With hybrid DFT (HSE06), we obtain for a sheet of HfTiGe2Te8 (Cm) (1 layer) a computed smallest valence-to-conduction band gap at the same k-point of 1.218 eV.
Calculations on the (100) facet of MgCdF₄ (Cmmm, orthorhombic) (film 10.4 angstroms in thickness) with DFT-PBEsol yield a computed smallest valence-to-conduction band gap at the same k-point of 3.179 eV.
Calculations on the (11-20) surface of In2AsSb (P3m1) (6.7 Å film) with DFT-PBEsol yield a computed smallest valence-to-conduction band gap at the same k-point of 1.071 eV. Experimentally, InAs0.50Sb0.50 (alloy, zinc blende, F-43m) has a band gap of 0.11 eV (film, 5 K, magneto-infrared transmission).
With HSE06@PBE, we obtain for the (001) facet of Al₄GeO₈ (C2/m, monoclinic) (film 15.1 angstroms in thickness) a computed smallest valence-to-conduction band gap at the same k-point of 3.947 eV.